PBEsol+D3(BJ) gives H5NCl2 in Imm2 a volume of 13 Å³ per atom. r²SCAN predicts that BaLa2ZnSe5 in I4/mcm, tetragonal has a volume of 27 Å³ per atom. r2SCAN+SOC predicts that V3TiC2Ge2 in P3m1, trigonal has a volume of 12 Å³ per atom. r²SCAN gives K2GeBr4 in C2/m (+0.5% biaxial strain in the (001) plane) a volume of 32 Å³ per atom. GGA-PBEsol predicts that Heusler ScCu2In ((001) biaxial strain, ε = -1%) has a volume of 16 Å³ per atom. In experiments on unstrained ScCu2In (Fm-3m), the volume is 16.09 Å³/atom (diffraction). PET-OMAD-S (machine-learned potential) predicts that AuIn2 in Fm-3m, cubic (uniaxial strain ε = -1.6% along [111]) has a volume of 23 Å³ per atom. In the lab, unstrained AuIn2 (Fm-3m) shows a volume of 22.91 Å³/atom (diffraction). rVV10 gives ZnPSeS2 in P-1, triclinic a volume of 21 Å³ per atom. PET-OMAD-S (machine-learned potential) gives Ga3Al2BAs6 in P3m1, trigonal ((0001) biaxial strain, ε = -0.8%) a volume of 21 Å³ per atom. PET-OMAD-S (machine-learned potential) gives Hg4Zn2S3Se3 in P3m1 (-0.75% biaxial strain in the (0001) plane) a volume of 25 Å³ per atom. HSE predicts that Zr4AgIn in P2/m, monoclinic has a volume of 22 Å³ per atom. PET-OMat-S (machine-learned potential) gives W5Ag in Cmmm, orthorhombic a volume of 16 Å³ per atom. PET-OMat-S (machine-learned potential) predicts that Ga3AlAsSb3 in Pmm2, orthorhombic has a volume of 28 Å³ per atom. HSE predicts that WRu3Al2 in P4/mmm has a volume of 14 Å³ per atom. HSEsol predicts that SrAuSi in P-6m2 has a volume of 24 Å³ per atom. rigid-ion Morse (force field) gives strontium monoxide in P63/mmc, hexagonal a volume of 21 Å³ per atom. In experiments on SrO (Fm-3m), the volume is 14.99 Å³/atom (diffraction). HSE gives PtAl in Pnma, orthorhombic a volume of 15 Å³ per atom. r²SCAN predicts that SrAu2Zn in R-3m, rhombohedral has a volume of 23 Å³ per atom. HSE gives SrLi2SiTe4 in I-42m (+2.4% biaxial strain in the (001) plane) a volume of 31 Å³ per atom. HISS gives Na2HgSiTe4 in I-42m, tetragonal a volume of 35 Å³ per atom. MACE-MPA-0 (machine-learned potential) predicts that Z-phase TaCrN in P4/nmm (+0.5% biaxial strain in the (100) plane) has a volume of 11 Å³ per atom. GGA-PBEsol predicts that Tl2H2I3Br in Fmm2 (+1% biaxial strain in the (001) plane) has a volume of 31 Å³ per atom. r²SCAN predicts that YScAu2Ge2 in P3m1 (+0.8% biaxial strain in the (0001) plane) has a volume of 20 Å³ per atom. SevenNet-0 (machine-learned potential) predicts that AlB2P2As in Imm2, orthorhombic (at 2.5 GPa) (remark: doubtful: it relaxed to a cell whose proportions differ from the given one's by over 8%) has a volume of 15 Å³ per atom. GGA-PBEsol predicts that RuAl7 in P-1 has a volume of 15 Å³ per atom. vdW-DF3-opt1 predicts that In2SSe2 in Cm has a volume of 28 Å³ per atom. GGA-PBEsol gives BaRuF6 in R-3m, rhombohedral a volume of 14 Å³ per atom. r2SCAN+SOC gives Ba2PbS3 in P-3m1, trigonal a volume of 31 Å³ per atom. GGA-PBEsol gives Mg2HgZn2O5 in R3m (at 6 GPa) a volume of 12 Å³ per atom. MACE-MPA-0 (machine-learned potential) gives SrNiSO6 in P312, trigonal a volume of 12 Å³ per atom. HSE predicts that Cs2RuBr5Cl in I4mm, tetragonal has a volume of 36 Å³ per atom. r²SCAN predicts that CrB-type YGe in Cmcm has a volume of 23 Å³ per atom. HSE gives CsNaLiTaS4 in I-4, tetragonal (at 2 GPa) a volume of 26 Å³ per atom.